Crystal & Symmetry & System & Theory & Remark & Result & experimental value \\
\hline
trigonal CsLaSe2O8 & P-3m1 & - & r²SCAN & - & density 3.561 g/cm3; average nearest-neighbour interatomic distance 1.846 Å; a 5.869 Å; c 8.718 Å; average Se-site bond length (4 nearest neighbors) 1.642 Å & - \\
tetragonal Rh3ZnGa2 & P4/mmm & - & PBEsol & - & B_0 211 GPa & - \\
trigonal YScCu2O4 & P-3m1 & - & r²SCAN & - & a 3.381 Å; c 11.35 Å; density 4.804 g/cm3; average nearest-neighbour interatomic distance 1.911 Å & - \\
orthorhombic TaVAu6 & Cmmm & - & AM05 & - & total magnetic moment per atom 0.26 μ_B/atom & - \\
tetragonal B3P2Sb & P-4m2 & - & PET-MAD-S 1.6 (machine-learned potential) & - & E_form -0.12 eV atom⁻¹ & - \\
trigonal BaZnOTe & P3m1 & - & HISS+SOC & - & calculated direct band gap 2.992 eV; G_VRH 21.49 GPa; E_VRH 56.19 GPa; elastic tensor component C11 95.06 GPa; elastic tensor component C12 42.89 GPa; elastic tensor component C13 29.21 GPa & - \\
rhombohedral CoSnCl6 & R-3 & - & r²SCAN & - & total magnetic moment per atom 0.38 μ_B/atom & - \\
orthorhombic ordered BaSe0.25Te0.75 & Cmmm & -1.6% biaxial strain in the (001) plane & revM11 & - & calculated direct band gap 6.660 eV & - \\
Si5Ge3Sn2 & R3m & at 4 GPa & PET-OMat-S (machine-learned potential) & without LO-TO splitting & top zone-centre optical mode 493 cm-1 & - \\
monoclinic Sr2Sb2O2S3 & C2/m & - & MACE-MPA-0 (machine-learned potential) & - & frequency of the lowest Γ-point optical mode (negative values denote imaginary frequencies) -61.10 cm-1 & - \\
trigonal Ti3TeSe5 & P31m & - & HSE06+D3(BJ) & - & volume per atom 21.1 Å3/atom & - \\
monoclinic BiSbNb2O8 & Cm & - & r²SCAN & - & largest normal-mode wavenumber at the simulation cell's Brillouin-zone center 901.0 cm-1 & - \\
monoclinic Mg4ZnCdO6 & C2/m & - & rev-vdW-DF2 & - & direction-averaged hole mass m_h (harmonic mean) 1.051 m₀ & - \\
trigonal Cd2Zn2SSe3 & P3m1 & - & PET-OMAD-S (machine-learned potential) & - & E_form -0.62 eV atom⁻¹ & - \\
tetragonal Cs2K2Mg4SbAs3 & I4mm & +1.5% biaxial strain in the (001) plane, other dimensions held & PBEsol & - & calculated electronic band gap 0.95 eV & - \\
Ba2InPO6 & Fm-3m & - & r²SCAN & - & volume per atom 12.4 Å3/atom & - \\
trigonal Li2AgAl3Te6 & P31m & - & LAK & - & volume per atom 27.9 Å3/atom & - \\
cubic TiFeCoSi & F-43m & +1.5% biaxial strain in the (001) plane & PBEsol & without LO-TO splitting & top zone-centre optical mode 350 cm-1 & - \\
monoclinic Ra2MgCaSe4 & P2/m & - & WC & - & direction-averaged hole mass m_h (harmonic mean) 0.335 m₀ & - \\
tetragonal BSi2Sb & I-42d & - & PET-OMAD-S (machine-learned potential) & - & E_form 0.11 eV atom⁻¹ & - \\
RuNi3Si8 & Pm-3m & +2.4% biaxial strain in the (001) plane & PBEsol & doubtful & energy difference ΔE with respect to the unstrained lattice 6.992 meV/atom & - \\
monoclinic CaGa2S2Te2 & C2 & - & HISS & - & calculated direct band gap 3.725 eV; direction-averaged hole mass m_h (harmonic mean) 0.504 m₀; G_VRH 16.42 GPa; E_VRH 42.23 GPa; isotropic Poisson ratio (VRH) 0.286; polycrystalline longitudinal sound velocity 3.660 km s⁻¹ & - \\
ZrNi2Si2 & I4/mmm & +1.2% biaxial strain in the (001) plane & SevenNet-l3i5 (machine-learned potential) & - & frequency of the lowest Γ-point optical mode (negative values denote imaginary frequencies) 122.8 cm-1 & - \\
monoclinic BaAgI2Br & C2 & - & r²SCAN & - & a 14.93 Å; unit-cell edge length b 10.81 Å; c 4.883 Å; density 4.882 g/cm3; average nearest-neighbour interatomic distance 2.888 Å; angle between the a and c axes of the conventional cell 90.61 ° & - \\
orthorhombic CaYGe2 & Amm2 & - & PBEsol & - & E_form -0.81 eV atom⁻¹ & - \\
Fe2AlB2 MAB phase & - & - & rMS-RPBEl & - & total magnetic moment per atom 0.58 μ_B/atom & saturation moment per atom = 0.48 μB (2 K, saturation magnetisation) \\
Hg8SSe7 & P3m1 & on the lattice of Cd8SSe7 & r²SCAN & - & average nearest-neighbour interatomic distance 2.634 Å; average Hg-site bond length (4 nearest neighbors) 2.643 Å & - \\
hexagonal TiRhGa & P63/mmc & - & r²SCAN+D3(BJ) & - & volume per atom 14.3 Å3/atom & - \\
trigonal KScS2 & P-3m1 & - & HSE06 & - & calculated direct band gap 3.421 eV & - \\
trigonal K3LuBi2O8 & P-3m1 & - & r²SCAN & without LO-TO splitting & top zone-centre optical mode 754 cm-1 & - \\
rhombohedral CdCN2 (cadmium cyanamide) & R-3m & - & RPA@r²SCAN & - & E_form 0.11 eV atom⁻¹ & - \\
tetragonal Ta8NiSi3 & P422 & - & r²SCAN & - & density 13.85 g/cm3; average nearest-neighbour interatomic distance 2.571 Å; a 6.186 Å; c 4.983 Å; average Ni-site bond length (10 nearest neighbors) 2.587 Å & - \\